SrH₂PbO₂BrCl (Cm), uniaxially strained by +3% along [100], zero transverse strain; r²SCAN+SOC; calculated smallest direct gap 3.398 eV
ZrSe2 (R-3m); HSE06; calculated smallest direct gap 1.823 eV; vs experiment: ZrSe2 (P-3m1): smallest direct gap 1.61 eV